First-principles data

Formula  Space group  Functional  Average volume per atom [A^3/atom]  observed
Ba2BiRhO6  Fm-3m  r²SCAN  15.1  -
lanthanum disilicide  C2/m  r²SCAN  22.6  -
FrLiCdTe2  I-4m2  r²SCAN+rVV10  34.1  -
SrB2S4  I4/m  r²SCAN  19.6  SrB2S4 (R-3): volume = 21.93 Å³/atom (diffraction)